Computed values

Task: estimate the HSEsol result for CsPaSe3 [Cmcm].
Answer: calculated direct gap E_g^dir 2.16 eV, mass per unit volume 6.08 g cm⁻³ and energy above the lowest-energy combination of other phases 8 meV per atom

Q: What does DFT-r2SCAN give for Y2IrO5 [P2_12_12_1]?
A: The calculated direct gap E_g^dir is 0.26 eV.

Task: estimate the r2SCAN+U result for LiCuZnCrO4 [P2/m].
Answer: calculated direct gap E_g^dir 1.41 eV

Q: What does DFT-r2SCAN give for Li2PtO2 [Immm]?
A: The calculated direct gap E_g^dir is 2.47 eV.

Task: estimate the DFT-r2SCAN result for Cs4CI3 [Cmmm].
Answer: calculated direct gap E_g^dir 2.77 eV

Q: What does DFT-HSE06 give for chalcopyrite LiInSe2 [I-42d]?
A: The calculated direct gap E_g^dir is 2.59 eV, the mass per unit volume is 4.41 g cm⁻³ and the energy above the lowest-energy combination of other phases is -83 meV per atom.
As measured, LiInSe2 (Pna21) has a band gap of 2.85 eV. As measured, LiInSe2 (orthorhombic, Pna21) has a density of 4.47 g/cm³.

Q: What does DFT-HSE06 give for AgMg2(PO4)2 [I4cm]?
A: The calculated direct gap E_g^dir is 2.47 eV, the mass per unit volume is 3.03 g cm⁻³ and the energy above the lowest-energy combination of other phases is 34 meV per atom.

Q: What does HSEsol give for LiIrP2 [P6_3/mmc]?
A: The calculated direct gap E_g^dir is 0.53 eV, the calculated energy gap including spin-orbit interaction is 0.10 eV, the mass per unit volume is 8.08 g cm⁻³ and the energy above the lowest-energy combination of other phases is 196 meV per atom.

Task: estimate the r2SCAN+U result for NiCr2ZrO6 [P2/c].
Answer: calculated direct gap E_g^dir 2.89 eV

Q: What does DFT-r2SCAN give for CuGa2Si2N5 [P1]?
A: The calculated direct gap E_g^dir is 1.69 eV.

Q: What does DFT-HSE06 give for bismuth phosphate (BiPO4) [C2/c]?
A: The calculated direct gap E_g^dir is 3.97 eV and the calculated energy gap including spin-orbit interaction is 3.45 eV.
Measurements on BiPO4 (P21/c) find a band gap of 3.92 eV (powder, diffuse reflectance).

Q: What does DFT-HSE06 give for AlN [P3m1]?
A: The calculated direct gap E_g^dir is 5.14 eV.
When AlN (F-43m) is measured, the smallest direct gap is 5.93 eV (film, spectroscopic ellipsometry).

Q: What does DFT-r2SCAN give for Ca3TiOS4 [P-1]?
A: The calculated direct gap E_g^dir is 1.11 eV.

Q: What does DFT-HSE06 give for TiGeMoO6 [Pc]?
A: The calculated direct gap E_g^dir is 1.42 eV and the mass per unit volume is 5.65 g cm⁻³.

Q: What does DFT-HSE06 give for Mg3PN [Pm-3m]?
A: The calculated direct gap E_g^dir is 2.50 eV.

Q: What does DFT-HSE06 give for TlRuO3 [R-3]?
A: The calculated direct gap E_g^dir is 2.20 eV, the mass per unit volume is 5.99 g cm⁻³ and the energy above the lowest-energy combination of other phases is -20 meV per atom.